First-principles data

vdW-DF-C09 run on WReS3Se (P3m1) finished: magnetic moment per atom = 0.1 Bohr magnetons per atom
r²SCAN run on Cu2CoSnSe4 (C2) finished: magnetic moment per atom = 0.0 Bohr magnetons per atom
r²SCAN run on corundum V2O3 (R-3c), +1.5% biaxial strain in the (0001) plane finished: magnetic moment per atom = 0.8 Bohr magnetons per atom
GGA-PBEsol run on MgMn6Ga6 (P6/mmm) (remark: doubtful) finished: magnetic moment per atom = 0.7 Bohr magnetons per atom
DFT-LDA run on MnFe2Pt4Ni5 (Pmm2) finished: magnetic moment per atom = 1.1 Bohr magnetons per atom
GGA-PBE run on MnZrO3 (R3c) finished: magnetic moment per atom = 0.0 Bohr magnetons per atom
PBE+U run on Y2Mn2N3Cl3 (P-6m2) finished: magnetic moment per atom = 0.8 Bohr magnetons per atom
PBE+U run on KEuCo4P4 (Cmmm) finished: magnetic moment per atom = 0.8 Bohr magnetons per atom
GGA-PBE run on MnCoB2 (P2_1/m) finished: magnetic moment per atom = 0.5 Bohr magnetons per atom; vs lab value: Co0.5Mn0.5B (alloy, Pnma): saturation moment per atom 0.4245 μB (VSM)
GGA-PBEsol run on La3RuAl2O9 (Cmmm) finished: magnetic moment per atom = 0.0 Bohr magnetons per atom
GGA-PBEsol run on Co2Pd (Immm), biaxially strained by +1.5% in the (001) plane finished: magnetic moment per atom = 1.3 Bohr magnetons per atom
r²SCAN run on MnCoNi6 (Pmm2) finished: magnetic moment per atom = 1.2 Bohr magnetons per atom
DFT-LDA run on MnBi2P2I2 (R-3m), biaxially strained by -0.5% in the (0001) plane finished: magnetic moment per atom = 0.7 Bohr magnetons per atom
GGA-PBEsol run on LiFeZr2O6 (Pmm2), at 8 GPa finished: magnetic moment per atom = 0.5 Bohr magnetons per atom
GGA-PBE run on YRu3GaBi (P-6m2) (remark: doubtful) finished: magnetic moment per atom = 0.0 Bohr magnetons per atom
r²SCAN run on NiZn2V6O18 (P-1) finished: magnetic moment per atom = 0.1 Bohr magnetons per atom
PW91 run on Fe13Mn3 (P4/mmm) finished: magnetic moment per atom = 1.9 Bohr magnetons per atom
GGA-PBE run on MgCdCo4O6 (P3m1) finished: magnetic moment per atom = 1.0 Bohr magnetons per atom
WC run on VZr2N3 (I4/mmm), cell parameters taken from HfZr2N3 finished: magnetic moment per atom = 0.3 Bohr magnetons per atom
revPBE run on Li2Fe3NbO8 (R-3m) (remark: not the ground state) finished: magnetic moment per atom = 1.0 Bohr magnetons per atom
DFT-LDA run on alpha-Cr2O3, applied [11-20]–[1-100] shear of +2.4% finished: magnetic moment per atom = 0.0 Bohr magnetons per atom
GGA-PBE run on HfVO4 (I-4m2), on the lattice of TiVO4 finished: magnetic moment per atom = 0.2 Bohr magnetons per atom
revPBE run on CrTaC2 (P4/mmm) finished: magnetic moment per atom = 0.6 Bohr magnetons per atom
GGA-PBEsol run on NiCl2, 2D slab, +2.4% in-plane biaxial strain finished: magnetic moment per atom = 0.7 Bohr magnetons per atom